Calculated properties

compound	space group	system	theory	remark	result	expt.
Cu3Mg2CdAs4	P-42m	-	DFT (PBEsol)	-	calculated density 5.435 g cm⁻³; average nearest-neighbour interatomic distance 2.498 Å; lattice constant a 5.772 Å; length of lattice vector c 5.973 Å; avg. NN distance at the As site (6 neighbors) 2.562 Å	-
Al2NP	P-4m2	on the lattice of Ga2NP	DFT (PBE)	-	average nearest-neighbour interatomic distance 2.146 Å; avg. NN distance at the Al site (4 neighbors) 2.189 Å	-
Sn4SeS3	Pm-3m	-	DFT (r2SCAN)	doubtful: it includes the strain energy of another functional's geometry	enthalpy of formation -0.38 eV/atom	-
β-tin telluride	-	-	DFT (PBE)	-	isotropic shear modulus μ (Hill approximation) 29.45 GPa; polycrystalline Young's modulus (Hill) 71.50 GPa; C11 117.2 GPa; C12 3.88 GPa; C44 18.39 GPa; Voigt-Reuss-Hill Poisson ratio ν_VRH 0.214	shear modulus 20.8 GPa (isotropic average of measured elastic constants), Young's modulus 51.2 GPa (ultrasonic pulse echo), C11 112.5 GPa (298 K), C12 2.1 GPa (cubic, 293 K), C44 11.72 GPa (298 K), Poisson's ratio 0.3 (ultrasonic pulse echo)
AlSnCoRu	P4mm	+1% (001) biaxial strain	DFT (r2SCAN)	-	DOS near EF (about ±0.2 eV) 0.280 states/eV per atom; degree of spin polarisation around EF 14.93 %; highest spin magnetic moment among all atomic sites 0.871 Bohr magnetons	-
orthorhombic manganese arsenide	-	-	DFT (PBE)	not the ground state	DOS near EF (about ±0.2 eV) 1.013 states/eV per atom; highest spin magnetic moment among all atomic sites 2.706 Bohr magnetons	MnAs (P63/mmc): ordered moment 3.3 μB (for Mn, at 4 K, by neutron diffraction)
TlMo₃Te₃	P6₃/m	-1.5% biaxial (101̄0) strain at constant perpendicular cell length	DFT (PBEsol)	-	average nearest-neighbour interatomic distance 2.828 Å; shortest center-to-vertex distance in the Te coordination polyhedron 2.807 Å; longest center-to-vertex distance in the Te coordination polyhedron 2.832 Å	-
Na3SbSeS3	R3m	-0.75% biaxial strain in the (0001) plane	DFT (r2SCAN)	-	lattice constant a 10.00 Å; length of lattice vector c 6.601 Å; calculated density 3.187 g cm⁻³; average nearest-neighbour interatomic distance 2.577 Å; shortest center-to-vertex distance in the S coordination polyhedron 2.339 Å; longest center-to-vertex distance in the S coordination polyhedron 2.339 Å	-
NbTi₃C₄	P4̄3m	-1% uniaxial strain parallel to [110]	SevenNet-l3i5 (machine-learned potential)	-	energy relative to the unstrained structure 0.575 meV atom⁻¹; stress along the uniaxial loading direction (positive for tension) -1.366 GPa	-
SnAgCa₂	Amm2	-	LAK	doubtful: the k-mesh, or the interpolation on it, may be too coarse	DOS near EF (about ±0.2 eV) 0.461 states/eV per atom; average vF 4.806 10⁵ m/s	-
ZrGe₃O₈	C2/m	-	DFT (PBEsol)	-	enthalpy of formation -2.15 eV/atom	-
ZrCoH3	Cmcm	+1.5% biaxial strain in the (001) plane	DFT (PBE)	-	longest center-to-vertex distance in the Zr coordination polyhedron 2.218 Å; (001) out-of-plane strain -1.363 %	-
β-SrSi2	I41/amd	-3% biaxial strain in the (110) plane	DFT (PBEsol)	-	DOS near EF (about ±0.2 eV) 0.299 states/eV per atom	-
ordered PbZr₀.₅Ti₀.₅O₃	Amm2	-1% uniaxial strain parallel to [100]	DFT-LDA	-	longest center-to-vertex distance in the Zr coordination polyhedron 2.307 Å; mean lateral strain ε_lat 0.379 %	-
NbRuSr₂O₆	P4/mmm	at 1.5 GPa	DFT (PBEsol)	doubtful	DOS near EF (about ±0.2 eV) 0.278 states/eV per atom; degree of spin polarisation around EF -3.20 %; highest spin magnetic moment among all atomic sites 0.416 Bohr magnetons	-
HfSi₇C₈	R3m	-	MACE-MPA-0 (machine-learned potential)	-	volume 11.2 Å³ per atom	-